Formula & Symmetry & Functional & Remark & Result & experiment \\
\hline
NiBrCl$_2$ & P2/m, No. 10 & r2SCAN+rVV10 & the magnetic order is undecided & maximum local magnetic moment 1.59 Bohr magnetons; magnetization 0.24 T; energetic preference for ferromagnetism over the lowest-lying alternative ordering 0.0 meV per magnetic atom & - \\
YCo$_2$Ru$_2$B$_4$ & Pmmn, No. 59 & r²SCAN & - & maximum local magnetic moment 0.49 Bohr magnetons; magnetization 0.11 T; magnitude of the spin polarisation of the Fermi-level density of states 69 %; energetic preference for ferromagnetism over the lowest-lying alternative ordering 6 meV per magnetic atom & - \\
EuPtSi$_2$ & Cmcm, No. 63 & r²SCAN & - & maximum local magnetic moment 6.72 Bohr magnetons; magnetization 0.00 T; magnitude of the spin polarisation of the Fermi-level density of states 0.0 %; energetic preference for ferromagnetism over the lowest-lying alternative ordering -19 meV per magnetic atom & - \\
BiVO3 & P21/c & r2SCAN+U & - & maximum local magnetic moment 1.54 Bohr magnetons; magnetization 0.00 T; energetic preference for ferromagnetism over the lowest-lying alternative ordering -1 meV per magnetic atom & - \\
GdBiTe$_3$ & R3m, No. 160 & r²SCAN & - & maximum local magnetic moment 7.03 Bohr magnetons; magnetization 0.00 T; energetic preference for ferromagnetism over the lowest-lying alternative ordering -1 meV per magnetic atom & - \\
CeIr$_2$B$_2$ & Fddd, No. 70 & PBE & - & maximum local magnetic moment 0.77 Bohr magnetons; magnetization 0.15 T; magnitude of the spin polarisation of the Fermi-level density of states 54 %; energetic preference for ferromagnetism over the lowest-lying alternative ordering 11 meV per magnetic atom & - \\
Rb$_2$FeTiO$_4$ & C2, No. 5 & r2SCAN+U & the magnetic order is undecided & maximum local magnetic moment 3.31 Bohr magnetons; magnetization 0.23 T; energetic preference for ferromagnetism over the lowest-lying alternative ordering 0.0 meV per magnetic atom & - \\
BeAl2VO6 & P-1 & r2SCAN+U & - & maximum local magnetic moment 0.80 Bohr magnetons; magnetization 0.00 T; energetic preference for ferromagnetism over the lowest-lying alternative ordering -1 meV per magnetic atom & - \\
BeNbF$_6$ & C2/m, No. 12 & r2SCAN+rVV10 & the magnetic order is undecided & maximum local magnetic moment 0.44 Bohr magnetons; magnetization 0.00 T; energetic preference for ferromagnetism over the lowest-lying alternative ordering 0.0 meV per magnetic atom & - \\
LaCo$_2$As$_2$ & I4/mmm, No. 139 & r²SCAN & - & maximum local magnetic moment 1.03 Bohr magnetons; magnetization 0.27 T; magnitude of the spin polarisation of the Fermi-level density of states 4 %; energetic preference for ferromagnetism over the lowest-lying alternative ordering 5.2 meV per magnetic atom & net moment 0.176 μB/atom (with 1.98 Co atoms per formula unit, at 10 K, from the magnetisation in a field, on a polycrystal) \\
CuMg$_3$Ni$_2$O$_6$ & C2/m, No. 12 & r2SCAN+U & - & maximum local magnetic moment 1.69 Bohr magnetons; magnetization 0.00 T; energetic preference for ferromagnetism over the lowest-lying alternative ordering -3 meV per magnetic atom & - \\
KGdPd$_6$O$_8$ & Pm$\bar{3}$, No. 200 & r²SCAN & the magnetic order is undecided & maximum local magnetic moment 6.88 Bohr magnetons; magnetization 0.41 T; magnitude of the spin polarisation of the Fermi-level density of states 1 %; energetic preference for ferromagnetism over the lowest-lying alternative ordering 0.0 meV per magnetic atom & - \\